Benchmark for C2H5ClZn (Pbca)

Volume. Measurements give 11.48 Å³/atom (140 K, diffraction). Calculations give 10.71 Å³/atom with r2SCAN+rVV10.